cubic ZnO (space group #216), +3% uniaxial strain parallel to [001] by HSE12s -> calculated E_g (direct) 2.766 eV [experiment: unstrained ZnO (zinc blende, F-43m): band gap 3.27 eV]
trigonal K₂PdC₂ (space group #164) by GW (G₀W₀@HSE06) -> calculated E_g (direct) 2.718 eV [experiment: smallest direct gap 2.55 eV (powder, diffuse reflectance)]
trigonal HgGeS (space group #156) by BEEF-vdW -> calculated E_g (direct) 1.873 eV
rhombohedral ZnZrF₆ (space group #148), +0.8% uniaxial strain parallel to [0001] by HSE06 -> calculated E_g (direct) 8.776 eV
SrBe2N2 (space group I4/mcm), on the lattice of BaBe2N2 by MN12-SX -> calculated E_g (direct) 2.045 eV
orthorhombic Rb₂AgBi (space group #63) by DD-PBE0 -> calculated E_g (direct) 1.404 eV
cubic RaSe (space group #225), in the unit cell of RaTe by HISS+SOC -> calculated E_g (direct) 2.749 eV
tetragonal B₂Al₃As₅ (space group #119) by PBEsol -> calculated E_g (direct) 0.416 eV
ScSbSe (space group I4/mmm) by HSE06 (remark: doubtful) -> calculated E_g (direct) 0.745 eV
orthorhombic ordered Cd₀.₅Hg₀.₂₅Zn₀.₂₅Se₀.₇₅S₀.₂₅ (space group #25), biaxially strained by -1.2% in the (001) plane by r2SCAN -> calculated E_g (direct) 0.621 eV
tetragonal ordered Sn₀.₂₅Si₀.₇₅ (space group #115), under uniaxial strain of +3% in the [100] direction, other dimensions fixed by revM11 -> calculated E_g (direct) 4.583 eV
trigonal ordered Ba₀.₅Sr₀.₅AgSb (space group #164) by CAM-B3LYP -> calculated E_g (direct) 3.197 eV
ZnCd5Te6 (space group R3) by HSE06 -> calculated E_g (direct) 1.623 eV
tetragonal In₂Ga₂BAs₅ (space group #119) by HISS -> calculated E_g (direct) 0.999 eV, hole effective mass (harmonic mean over directions) 0.147 m0
Ba2MgCdZn2Se6 (space group C2/m) by DD-RSH-CAM -> calculated E_g (direct) 3.290 eV
tetragonal BeZn₃Te₄ (space group #115) by evGW@r²SCAN -> calculated E_g (direct) 3.121 eV